Calculated properties

At the PBE level, alpha-GaPO4 (space group P3121) (+1.2% biaxial strain in the (0001) plane) shows a V/N of 13.8 Å³/atom. In experiments on unstrained GaPO4 (P3121), the volume is 12.60 Å³/atom (173 K, diffraction). According to SevenNet-0+D3(BJ) (machine-learned potential), InSbSTe2 (space group R3m) has a V/N of 27.8 Å³/atom. At the PET-OMAD-S (machine-learned potential) level, rock-salt GaN (space group Fm-3m) shows a V/N of 9.4 Å³/atom. As measured, GaN (P63mc) has a volume of 11.52 Å³/atom (diffraction). According to PBEsol, Nb3VO8 (space group C222) has a V/N of 11.3 Å³/atom. At the PBEsol level, lanthanum aluminum germanide (LaAlGe) (space group P-6m2, #187) shows a V/N of 23.4 Å³/atom. When LaAlGe (I41md) is measured, the volume is 23.23 Å³/atom (diffraction). According to PBEsol, InGa₂Al₃As₂P₄ (space group P1, #1) has a V/N of 21.8 Å³/atom. At the PBEsol level, Ga₂Al₂SnO₈ (space group C2/m, #12) (-1% isotropic strain within the (001) plane) shows a V/N of 10.9 Å³/atom. According to r2SCAN, iodargyrite (silver iodide) has a V/N of 35.6 Å³/atom. As measured, it has a volume of 34.03 Å³/atom (diffraction). At the PBE+D3(BJ) level, Hg₂PI (space group R3m, #160) shows a V/N of 31.8 Å³/atom. At the MACE-MPA-0 (machine-learned potential) level, cubic perovskite BaMoO₃ (space group Pm-3m, #221) (+1% isotropic strain within the (110) plane) shows a V/N of 14.5 Å³/atom. According to MACE-MPA-0 (machine-learned potential), Ga₃Al₅N₈ (space group Cm, #8) (-1.5% isotropic strain within the (001) plane) has a V/N of 10.8 Å³/atom. At the PW91 level, CdZnTe₂ (space group P-4m2, #115) (-3% isotropic strain within the (001) plane) shows a V/N of 31.5 Å³/atom.